First-principles data

compound & symmetry & method & volume [Å³/atom] & measured \\
\hline
Li2 Sn1 Te2 & P$\bar{3}$m1 & r2SCAN+rVV10 & 27 & - \\
MgZnTe2 & P-4m2 & HSEsol & 30 & - \\
As1 Mn1 Pd1 & P$\bar{6}$2m & r2SCAN+rVV10 & 16 & - \\
BaH3BO4 & P-1 & r2SCAN+rVV10 & 10 & - \\
Rb3NiF6 & C2/m & r2SCAN+U & 17 & - \\
Al1 F4 Tl1 & P4/mmm & r2SCAN+rVV10 & 14 & volume = 14.36 Å³/atom (diffraction) \\
Ga4 Li1 Ni1 Pt1 & P4/mmm & PBE & 15 & - \\
Sr2MnCrO6 & I4/mmm & r2SCAN+U & 11 & - \\